Calculated properties

Within HSE06@PBE, MgNb2O6 (P-421m) (+2.25% uniaxial strain along [110]) is found to have a calculated band gap of 4.41 eV. When unstrained MgNb2O6 (Pbcn) is measured, the optical gap is 4.2 eV (single crystal, 15 K, optical absorption edge).
Within PBE, an atomically thin sheet of Ge3Si3P4As2 (+4% biaxial strain in its plane) is found to have an EA of 3.97 eV.
Within MACE-MPA-0+D3(BJ) (machine-learned potential), cubic AlN (F-43m) (+2% biaxial strain in the (111) plane, other dimensions held) is found to have a minimum optical phonon frequency ω_min at the Γ point (imaginary modes negative) of 592.1 cm-1.
Within PW91, Sc2MnS4Cl2 (I4/mmm) (+1.5% shear strain between [110] and [001]) is found to have a density of states N(E) averaged over approximately E_F ± 0.2 eV of 0.546 states/eV per atom and a largest local spin magnetic moment μ_spin of 3.260 Bohr magnetons.